Computed values

r²SCAN+rVV10 run on BaHg2Te4Zn [I-42m] finished: E_form = -0.67 eV per atom
r2SCAN meta-GGA run on H-type La2O7Si2 [P-1] finished: E_form = -3.49 eV per atom
r2SCAN meta-GGA run on BiNaO6PrSc [Pc] finished: E_form = -2.51 eV per atom
r2SCAN meta-GGA run on HgIr2KPb5 [I4/mcm] finished: E_form = -0.01 eV per atom
r²SCANh run on BaRu2Ge2 [I4/mmm] finished: E_form = -0.56 eV per atom
r2SCAN meta-GGA run on BiO19Ta7 [P-6c2] finished: E_form = -2.95 eV per atom
r2SCAN meta-GGA run on C8Mo2N7PtTa8W6 [P-6m2] finished: E_form = -0.69 eV per atom
r2SCAN meta-GGA run on GaNi16Si31 [R3m] finished: E_form = -0.30 eV per atom
r²SCAN+rVV10 run on Sc3TaC3 [R3m] finished: E_form = -0.72 eV per atom
HSEsol run on Be8Mg3SnTe12 [P1] finished: E_form = -0.52 eV per atom
r2SCAN meta-GGA run on Zr5Cd4PbB8 [P3m1] finished: E_form = -0.70 eV per atom
r2SCAN meta-GGA run on Al3Mn2Si [P4mm] finished: E_form = -0.22 eV per atom
r²SCAN+rVV10 run on Ba2CuMg2P3 [P6_3/mmc] finished: E_form = -1.04 eV per atom
r2SCAN meta-GGA run on Zr5N6 [R-3m] finished: E_form = -1.65 eV per atom
rev-vdW-DF2 run on Al3GaN4 [P6_3mc] finished: E_form = -1.31 eV per atom
r²SCAN+U run on Au2Cr3O12 [I41/a] finished: E_form = -1.05 eV per atom
r2SCAN meta-GGA run on Ag3Cd2ScSn12Te18 [P2/m] finished: E_form = -0.32 eV per atom
HSE06 hybrid DFT run on Ag3NbS2Se2 [F-43m] finished: E_form = -0.57 eV per atom
HSE06 hybrid DFT run on B4In3LaO12 [R-3] finished: E_form = -2.40 eV per atom
r2SCAN meta-GGA run on As2Si [Pnma] finished: E_form = -0.12 eV per atom; vs expt.: As2Si (Pbam): formation enthalpy = -11.1 kJ/mol (298 K, direct synthesis drop calorimetry)
r2SCAN meta-GGA run on Co15Ga16Sn [Fm-3m] finished: E_form = -0.08 eV per atom
r2SCAN meta-GGA run on Li2SrCu2N2 [P4/mbm] finished: E_form = -0.42 eV per atom
r²SCAN+rVV10 run on NaSbSr [F-43m] finished: E_form = -0.96 eV per atom
r2SCAN meta-GGA run on Ba2SrSi4 [P42/mnm] finished: E_form = -0.49 eV per atom
r2SCAN meta-GGA run on Ba2BiO6P [Cmc2_1] finished: E_form = -2.64 eV per atom
r²SCAN+rVV10 run on CoAsTe [P213] finished: E_form = -0.23 eV per atom
r²SCAN+rVV10 run on HfNa8O24S6 [P-3] finished: E_form = -2.02 eV per atom
r2SCAN meta-GGA run on NdRh6Sb4 [P-6m2] finished: E_form = -0.65 eV per atom
r²SCAN+rVV10 run on Ca4I12KNaRb2 [C2/m] finished: E_form = -1.75 eV per atom
HSE06 hybrid DFT run on Cu2HfNd3O28PS3Te4 [P1] finished: E_form = -1.94 eV per atom
r2SCAN meta-GGA run on Zr6MnBi2 [P-62m] finished: E_form = -0.34 eV per atom
r2SCAN meta-GGA run on Be5CN2 [I-4m2] finished: E_form = -0.76 eV per atom